B20 PtAl (P213): theory against experiment

Resistivity at 300 K: calculated: r2SCAN meta-GGA 22.66 μΩ cm; GGA-PBEsol 24.71 μΩ cm; PBEsol+SOC 31 μΩ cm | expt.: 51 μΩ cm (cubic chiral B20 (FeSi type), single crystal, 300 K, electrical transport)
Band gap: calculated: HISS 0.00 eV; SCAN 0.00 eV; rev-vdW-DF2 0.00 eV; DFT-LDA 0.00 eV; TM 0.00 eV; GGA-PBEsol 0.00 eV; AM05 0.00 eV; HSEsol 0.00 eV; r2SCAN meta-GGA 0.00 eV; GGA-PBE 0.00 eV; HSE06 hybrid DFT 0.00 eV; MS2 0.00 eV; r²SCAN-L 0.00 eV; r²SCAN+SOC 0.00 eV | expt.: 0 eV (cubic chiral B20 (FeSi type), metallic, no gap)
Density: calculated: GGA-PBEsol 12.78 g/cm³; DFT-LDA 13.06 g/cm³; r2SCAN meta-GGA 12.7 g/cm³; r²SCAN+rVV10 12.8 g/cm³; GGA-PBE 12.41 g/cm³ | expt.: 12.8 g/cm³ (X-ray)
Melting point: calculated: r2SCAN meta-GGA 1666 K | expt.: 1554 °C, or 1827 K
Formation energy: calculated: DFT-LDA -1.077 eV/atom; r2SCAN meta-GGA -1.11 eV/atom; HSE06 hybrid DFT -1.238 eV/atom; r²SCANh -1.199 eV/atom; rVV10 -0.979 eV/atom; PET-OMat (a learned potential that was trained on PBE), at its own relaxed structure and not DFT's -1.051 eV/atom; SCAN -1.302 eV/atom; optB86b-vdW -1.042 eV/atom; MACE-MPA-0 (a learned potential that was trained on PBE), at its own relaxed structure and not DFT's -1.058 eV/atom; OFR2 -1.045 eV/atom; GGA-PBEsol -1.057 eV/atom; PET-OMATPES (a learned potential that was trained on r²SCAN), at its own relaxed structure and not DFT's -1.116 eV/atom; RPA, on the r²SCAN structure -1.09 eV/atom; GGA-PBE -1.04 eV/atom | expt.: -199.9 kJ/mol, or -1.036 eV/atom (formation enthalpy, quoted from the de Boer and Pretorius compilations); -47.95 kcal/mol, or -1.04 eV/atom (formation enthalpy, 298 K)
Lattice constant a: calculated: MS2 4.862 Å; HSE06 hybrid DFT 4.87 Å; r2SCAN meta-GGA 4.878 Å; GGA-PBE 4.915 Å; PBE0 4.872 Å; HSE06+D3 4.805 Å; LAK 4.905 Å; optB88-vdW 4.917 Å; revPBE+D3 4.833 Å; r²SCAN+D3 4.855 Å; DFT-LDA 4.834 Å; GGA-PBEsol 4.868 Å; vdW-DF-cx 4.88 Å; rVV10 4.954 Å | expt.: 4.855 Å (B20)